{"compound": "TiSSe", "system": "sheet, +1.2% uniaxial strain in its plane, at right angles to a shortest lattice vector", "method": "r2SCAN", "a-axis length [Å]": 3.479, "unit cell dimension b [Å]": 6.119, "average nearest-neighbor distance [Å]": 2.463, "vertical height h between the lowest and highest atoms [Å]": 3.084, "minimum distance from Se to its nearest neighbors [Å]": 2.569, "first-shell Se bond distance (max.) [Å]": 2.570}
{"compound": "Ge2MoNbSi6W2", "space_group": "Pm", "system": "(001) plane strained biaxially by -2%", "method": "PBEsol", "a-axis length [Å]": 6.357, "unit cell dimension b [Å]": 3.170, "c-axis lattice parameter [Å]": 8.073, "ρ [g/cc]": 8.883, "average nearest-neighbor distance [Å]": 2.592, "minimum distance from W to its nearest neighbors [Å]": 2.580}
{"compound": "HfS4Sn", "space_group": "Cmmm", "system": "under 1 GPa", "method": "PBE", "a-axis length [Å]": 8.519, "unit cell dimension b [Å]": 8.658, "c-axis lattice parameter [Å]": 3.753, "ρ [g/cc]": 5.104, "average nearest-neighbor distance [Å]": 2.516, "minimum distance from Sn to its nearest neighbors [Å]": 2.525}
{"compound": "AlBN2", "space_group": "P-6m2", "method": "rVV10", "a-axis length [Å]": 2.894, "ρ [g/cc]": 2.303, "average nearest-neighbor distance [Å]": 1.671}
{"compound": "Co5Ga15In2Tb6", "space_group": "C2/m", "method": "PBE", "a-axis length [Å]": 15.63, "unit cell dimension b [Å]": 4.251, "c-axis lattice parameter [Å]": 15.58, "conventional unit cell angle β [deg]": 102.9}
{"compound": "monoclinic HfO2", "space_group": "P21/c", "system": "at 5 GPa", "method": "PBEsol", "a-axis length [Å]": 5.040, "unit cell dimension b [Å]": 5.186, "c-axis lattice parameter [Å]": 5.172, "ρ [g/cc]": 10.47, "average nearest-neighbor distance [Å]": 2.064, "minimum distance from Hf to its nearest neighbors [Å]": 2.035, "measured": "HfO2 (P21/c): a = 5.117, b = 5.175, c = 5.291 Å (on the paper's own axes); HfO2 (monoclinic, baddeleyite type, P21/c) at ambient pressure: density = 10.108 g/cm³ (298 K, X-ray density)"}
{"compound": "Sr2ZrNbO6", "space_group": "P4/mmm", "system": "at 16 GPa", "method": "r2SCAN", "a-axis length [Å]": 3.989, "c-axis lattice parameter [Å]": 7.994, "ρ [g/cc]": 5.945, "average nearest-neighbor distance [Å]": 2.149, "minimum distance from O to its nearest neighbors [Å]": 1.962, "first-shell O bond distance (max.) [Å]": 2.035}
{"compound": "MoNbS3", "space_group": "P2_1/m", "method": "r2SCAN", "a-axis length [Å]": 6.228, "unit cell dimension b [Å]": 3.282, "c-axis lattice parameter [Å]": 8.739, "ρ [g/cc]": 5.457, "average nearest-neighbor distance [Å]": 2.422, "conventional unit cell angle β [deg]": 103.8}